Simulation summary

In experiments on BN (F-43m), the volume is 5.91 Å³/atom (diffraction).
Task: estimate the r2SCAN+rVV10 result for BN (space group P-6m2).
Answer: volume 8.8 Å³/atom